Computed values

| formula | space group | functional | result | measured |
|---|---|---|---|---|
| Fr2VS2 | Ibam | r2SCAN+rVV10 | mean electron effective mass 1.60 m_e | - |
| Nb7P4 | C2/m | r2SCAN | plasma frequency 2.62 eV; rms Fermi velocity 2.81 ×10⁵ m/s; resistivity times mean free path 21.8 ×10⁻¹⁶ Ω m²; lowest plasma frequency 2.42 eV; highest plasma frequency 2.95 eV; resistivity times mean free path along best axis 18.0 ×10⁻¹⁶ Ω m² | - |
| Nb2AuSn | P4/mmm | r2SCAN | states at the Fermi level per eV per atom of its element (Nb 4d) 0.67; states at the Fermi level per eV per atom of its element (Au 5d) 0.14; states at the Fermi level per eV per atom of its element (Sn 5s) 0.030; states at the Fermi level per eV per atom of its element (Sn 5p) 0.11 | - |
| Y2Cu15Al2 | R-3m | r2SCAN | plasma frequency 4.75 eV; rms Fermi velocity 5.03 ×10⁵ m/s; resistivity times mean free path 11.8 ×10⁻¹⁶ Ω m²; lowest plasma frequency 4.61 eV; highest plasma frequency 4.81 eV; resistivity times mean free path along best axis 11.1 ×10⁻¹⁶ Ω m² | - |
| RbScCr2O8 | P-3m1 | r2SCAN | bulk modulus 34 GPa | - |
| Y3Sc4Pd4 | Immm | r2SCAN | plasma frequency 2.12 eV; rms Fermi velocity 2.02 ×10⁵ m/s; resistivity times mean free path 24.3 ×10⁻¹⁶ Ω m²; lowest plasma frequency 1.31 eV; highest plasma frequency 2.59 eV; resistivity times mean free path along best axis 17.2 ×10⁻¹⁶ Ω m² | - |
| Mn4In4Se5S5 | Cm | r2SCAN+rVV10 | formation energy -0.83 eV/atom | - |
| EuAgBi | P63/mmc | r2SCAN+rVV10 | band centre from the Fermi level (filled shells, Bi 6s) -11.36 eV; electrons per atom (filled shells, Bi 6p) 3.8; band centre from the Fermi level (filled shells, Bi 6p) -2.63 eV | - |
| Sm2PdGa12 | P4/nbm | r2SCAN | plasma frequency 3.68 eV; rms Fermi velocity 6.77 ×10⁵ m/s; resistivity times mean free path 28.0 ×10⁻¹⁶ Ω m²; lowest plasma frequency 2.48 eV; highest plasma frequency 4.16 eV; resistivity times mean free path along best axis 23.0 ×10⁻¹⁶ Ω m² | - |
| ZrPd14Au | P4/mmm | r2SCAN | colour CIELAB (L*) 83; colour CIELAB (a*) 3; colour CIELAB (b*) 4; colour CIELAB (C*) 5 | - |
| Sr2CaMg3Sn4 | P-4m2 | r2SCAN | states at the Fermi level per eV per atom of its element (Sr 4d) 0.25; states at the Fermi level per eV per atom of its element (Ca 3d) 0.17; states at the Fermi level per eV per atom of its element (Sn 5s) 0.037; states at the Fermi level per eV per atom of its element (Sn 5p) 0.48 | - |
| YAsS4 | P-1 | r2SCAN+rVV10 | hole density of states mass 3.6 m_e; effective density of valence states at 300 K 1.7e+20 per cm³; distance to the next valence band 0.11 eV | - |
| MgCrO4·5H2O | P-1 | r2SCAN+rVV10 shifted to the HSE06 gap | refractive index at long wavelengths 1.71; electronic permittivity 2.92; refractive index at 589 nm 1.75; birefringence at long wavelengths 0.023; birefringence at 589 nm 0.025; Abbe number 23 | - |
| RbLiPbCl4 | P21/m | r2SCAN+rVV10 | electron density of states mass 3.3 m_e; effective density of conduction states at 300 K 1.5e+20 per cm³; distance to the next conduction band 0.01 eV; hole mass 2.8 m_e; hole density of states mass 4.6 m_e; effective density of valence states at 300 K 2.4e+20 per cm³ | - |
| tavorite LiV(PO4)F | - | r2SCAN+U | hole mass (at 14° from c) 4.0 m_e; hole mass (at 14° from the normal to the bc plane) 6.8 m_e; hole mass (at 16° from b) 16 m_e | - |
| Ba8AgO2 | C2/c | r2SCAN+rVV10 | magnetisation 0.015 T; spin polarisation at Fermi level -18 % | - |
| ScNi4Rh | F-43m | r2SCAN | mean Bader charge (Sc) 1.63 e; mean Bader charge (Ni) -0.27 e; mean Bader charge (Rh) -0.57 e | - |
| Sr2PtIrN2 | Pmmm | r2SCAN | width of hyperbolic range 1.60 eV; mean interband ε2 from 800 to 2500 nm 9.8 | - |
| PdAuAl4 | P4/mmm | r2SCAN | wavelength (dip in reflectance) 460 nm; reflectance (dip in reflectance) 16 % | - |
| C6H9ClN2O6S | P21 | r2SCAN+rVV10 | volume 9.6 Å³/atom | volume 10.12 Å³/atom (293 K, diffraction) |
| SrZnAl | C2/m | r2SCAN | volume 24.4 Å³/atom | - |
| AgInSbSe4 | Imma | r2SCAN+rVV10 | resistivity times mean free path along worst axis 44.1 ×10⁻¹⁶ Ω m² | - |
| Li3AmAs2 | P-3m1 | r2SCAN | net magnetic moment 0.00 μB/atom | - |
| Sr2ZrPd3As4 | P-4m2 | r2SCAN | plasma frequency 3.63 eV; rms Fermi velocity 5.81 ×10⁵ m/s; resistivity times mean free path 27.7 ×10⁻¹⁶ Ω m²; lowest plasma frequency 0.56 eV; highest plasma frequency 4.43 eV; resistivity times mean free path along best axis 19.0 ×10⁻¹⁶ Ω m² | - |
| Ca2MnIr4Si3 | P-4m2 | r2SCAN | log moment slope with log volume 0.55; hydrostatic bulk modulus 159 GPa | - |
| CaAlGe | P-6m2 | r2SCAN | interband ε2 (0.5 eV) 11; interband ε2 (0.75 eV) 23; interband ε2 (1 eV) 17; interband ε2 (1.25 eV) 8.6; interband ε2 (1.5 eV) 12; interband ε2 (2 eV) 13 | - |
| SrAu4ZnAl2 | R-3m | r2SCAN | nearest neighbours (Au–Al) 2.62 Å; nearest neighbours (Au–Zn) 2.67 Å; nearest neighbours (Sr–Au) 3.27 Å | - |
| CaSb3F15 | P212121 | r2SCAN shifted to the HSE06 gap | onset of direct absorption at 1 per μm 6.01 eV; calculated onset above band gap 0.17 eV; onset of direct absorption at 10 per μm 6.08 eV; direct absorption at 589 nm 0.00 per μm; efficiency of an ideal solar cell 0.5 μm thick by direct absorption 0.0 % | - |
| C11H7ClN4O | P-1 | r2SCAN+rVV10 | electron density of states mass 8.8 m_e; effective density of conduction states at 300 K 6.6e+20 per cm³; distance to the next conduction band 0.00 eV; hole mass 4.3 m_e; hole density of states mass 5.9 m_e; effective density of valence states at 300 K 3.6e+20 per cm³ | - |
| AgI2Br4 | P1 | r2SCAN+rVV10 | permittivity at 633 nm (ε1) 1.2; permittivity at 633 nm (ε2) 17 | - |
| V2Ni3Si | R-3m | r2SCAN | states at the Fermi level 0.95 per eV per atom | - |
| SrSn2Te4 | Cmcm | r2SCAN+rVV10 | interband ε2 (0.5 eV) 22; interband ε2 (0.75 eV) 51; interband ε2 (1 eV) 21; interband ε2 (1.25 eV) 15; interband ε2 (1.5 eV) 15; interband ε2 (2 eV) 16 | - |